First-principles data

With TPSS, we obtain for Ti2NbGe6 (C222) (-2% biaxial strain in the (010) plane) a V/N of 15.4 Å³/atom.

With MACE-MPA-0 (machine-learned potential), we obtain for FeReAs (P-62m, hexagonal) (external pressure of 5 GPa) a V/N of 13.2 Å³/atom.

With PBE+rVV10L, we obtain for MoSSe (P-6m2, hexagonal) a V/N of 19.4 Å³/atom.

Calculations on cubic perovskite caesium cadmium fluoride with r2SCAN+D3(BJ) yield a V/N of 17.9 Å³/atom.

Experiment gives unstrained KCoF3 (Pm-3m) a volume of 13.49 Å³/atom (diffraction). With GGA-PBEsol, we obtain for potassium trifluorocobaltate(II) (KCoF3) (P4/mmm, tetragonal) ([100] axis strained uniaxially by -3%) a V/N of 12.9 Å³/atom.

With MS2, we obtain for Re6CdGeC2 (P4/mmm) (remark: doubtful: it includes the strain energy of another functional's geometry) an enthalpy of formation of 0.63 eV atom⁻¹.

With LDA, we obtain for NbLi7As4 (C2/c, monoclinic) a me* of 0.92 m₀.

Calculations on Hf2GeSiO8 (I-4) with MS2 yield a calculated VBM–CBM gap of 4.70 eV.